Relaxed structures from a DFT study of ZnTe (F-43m) with Ga on 6.25% of the Zn sites (1.1×10²¹ cm⁻³); periodic array of neutral dopants, at the undoped r2SCAN+rVV10 lattice

They can include metastable forms, forms that only their symmetry keeps from distorting, and reference structures, such as a clean host or a free molecule. Many lattices were held, and may come from another functional.

A doped cell (GaZn15Te16, net moment 0.9 μB), relaxed in r2SCAN on the undoped crystal's lattice:
{"group": "I-43m", "cell": {"a": 12.163}, "sites": [["Ga", "2a", 0, 0, 0], ["Te", "8c", 0.1309, 0.1309, 0.1309], ["Te", "24g", 0.1241, 0.1241, 0.6253], ["Zn", "6b", 0, 0, 0.5], ["Zn", "24g", 0.0003, 0.2519, 0.7481]]}
